Ag₁₂Sn₃Au (space group Fmm2) was studied in r²SCAN, where its average volume per atom equals 18.4 Å3/atom. Within r²SCAN, RuPd₃Ir₂Si₃ (space group Imm2) is found to have an average volume per atom of 14.1 Å3/atom. Within r2SCAN+rVV10, SiTe (space group Cmc2₁) (+1.5% uniaxial strain along [001]) is found to have an average volume per atom of 29.1 Å3/atom. Within LDA, cubic perovskite CsMgF₃ (started as Pm-3m) is found to have an average volume per atom of 13.8 Å3/atom. Hf2NbAl (space group Cmcm) (-1% uniaxial strain along [001]) was studied in HSE, where its average volume per atom equals 19.3 Å3/atom. Within GFN1-xTB (tight binding), Ag₇Ge (space group Fm3̄m) (+0.5% biaxial strain in the (001) plane) is found to have an average volume per atom of 18.7 Å3/atom. Ca₅Bi₂O₂ (space group P4/mmm) was studied in TPSSh, where its average volume per atom equals 24.3 Å3/atom. Sb (space group Im-3m) (at 4 GPa) was studied in HSEsol, where its average volume per atom equals 24.3 Å3/atom. When Sb (R-3m) at ambient pressure is measured, the volume is 30.21 Å³/atom (299 K, diffraction). ordered Na₀.₅Li₀.₅ScS₂ (space group P3m1) (-4.5% biaxial strain in the (0001) plane) was studied in HSE, where its average volume per atom equals 17.9 Å3/atom. Within r2SCAN+D3(BJ), ordered GeS₁.₅Se₀.₅ (space group Cm) is found to have an average volume per atom of 26.8 Å3/atom. RuFeCoGa (space group F4̄3m) was studied in HSE, where its average volume per atom equals 12.7 Å3/atom. Within MACE-MPA-0 (machine-learned potential), PNi₂GaO₆ (space group R3) is found to have an average volume per atom of 9.3 Å3/atom. PbCd₂ZnSe₄ (space group Cm) (+1.6% biaxial strain in the (010) plane) was studied in r²SCAN, where its average volume per atom equals 29.4 Å3/atom. Within HSE, MnFe₈Ni₃ (space group Pmmm) (at 10 GPa) is found to have an average volume per atom of 11.6 Å3/atom. Within PET-OMat-S (machine-learned potential), W₅Mo (space group C2/m) (+2.4% biaxial strain in the (100) plane) is found to have an average volume per atom of 16.6 Å3/atom. Within r²SCAN, BAl2P2As (space group P3m1) is found to have an average volume per atom of 18.3 Å3/atom. GdSbO4 (space group I41/a) was studied in GGA-PBEsol, where its average volume per atom equals 12.8 Å3/atom. CrCo8 (space group I4/mmm) (+0.8% uniaxial strain along [100]) was studied in GGA-PBEsol (remark: doubtful), where its average volume per atom equals 10.5 Å3/atom. Within r2SCAN+D3(BJ), α-ThSi2-type LaSi2 (space group I41/amd) is found to have an average volume per atom of 21.4 Å3/atom. hcp Al (+0.8% uniaxial strain along [0001]) was studied in EAM (force field), where its average volume per atom equals 17.1 Å3/atom. As measured, unstrained Al (Fm-3m) has a volume of 16.60 Å³/atom (diffraction). MgTl₂Se₄ (space group P4̄2m) was studied in GGA-PBEsol, where its average volume per atom equals 28.7 Å3/atom. Within r²SCAN, AgBr₃ (space group R3̄m) is found to have an average volume per atom of 31.3 Å3/atom. Within GGA-PBEsol, ordered Zn₀.₇₅Hg₀.₂₅Se (space group Pmm2) is found to have an average volume per atom of 23.9 Å3/atom. Within GGA-PBEsol, Sr2Ag2PSb (space group P-6m2) (+1.5% biaxial strain in the (10-10) plane) is found to have an average volume per atom of 25.6 Å3/atom.